How well do first-principles methods describe ZrGeTe (P4/nmm)?

Lattice constant a. Experiment gives 3.83 Å (diffraction) and 3.866 Å (diffraction). Calculations give 3.893 Å with DFT (PBE), 3.843 Å with DFT (PBEsol) and 3.847 Å with PBE+D3(BJ).

Resistivity at 300 K. Experiment gives 50 μΩ cm (tetragonal ZrSiS-type (PbFCl-type), single crystal, in the basal plane, 300 K, four-point ac resistivity). Calculations give 33.7 μΩ cm with DFT (PBEsol) and 19 μΩ cm with DFT (r2SCAN).

Density. Measurements give 7.66 g/cm³ (tetragonal, X-ray density) and 7.51 g/cm³ (tetragonal, directly measured, not X-ray). Calculations give 7.31 g/cm³ with DFT (PBE), 6.76 g/cm³ with DFT (r2SCAN), 7.46 g/cm³ with optB86b-vdW, 6.98 g/cm³ with r²SCAN+D4, 7.07 g/cm³ with r²SCAN+rVV10, 7.44 g/cm³ with rev-vdW-DF2, 7.64 g/cm³ with PBE+D3(BJ), 7.83 g/cm³ with DFT (LDA) and 7.656 g/cm³ with DFT (PBEsol).

Lattice constant c. Experiment gives 8.6 Å (diffraction). Calculations give 8.562 Å with DFT (PBEsol), 8.702 Å with DFT (PBE) and 8.493 Å with PBE+D3(BJ).

Band gap. In the lab it is 0 eV (tetragonal ZrSiS-type (PbFCl-type), metallic, no gap). Calculations give 0.00 eV with r²SCAN+rVV10, 0.00 eV with PBEsol+SOC, 0.00 eV with optB86b-vdW, 0.00 eV with r²SCAN+D4, 0.00 eV with PBE+SOC, 0.00 eV with DFT (PBEsol), 0.00 eV with rev-vdW-DF2, 0.00 eV with DFT (r2SCAN), 0.00 eV with DFT (PBE), 0.00 eV with HSEsol, 0.00 eV with hybrid DFT (HSE06), 0.00 eV with LAK, 0.00 eV with DFT (LDA) and 0.00 eV with MS0.

Volume. In the lab it is 21.42 Å³/atom (diffraction). Calculations give 21.05 Å³/atom with DFT (PBEsol), 20.6 Å³/atom with DFT (LDA), 23.87 Å³/atom with DFT (r2SCAN), 21.64 Å³/atom with optB86b-vdW, 20.97 Å³/atom with PBE+D3(BJ), 21.04 Å³/atom with PET-OMat-S+D3(BJ) (machine-learned potential), 23.13 Å³/atom with r²SCAN+D4, 21.09 Å³/atom with PET-OMAD-S (machine-learned potential), 22.05 Å³/atom with DFT (PBE), 21.47 Å³/atom with hybrid DFT (HSE06), 21.7 Å³/atom with rev-vdW-DF2, 21.29 Å³/atom with MS0, 21.44 Å³/atom with MS-PBEl and 21.95 Å³/atom with PET-OMat-S (machine-learned potential).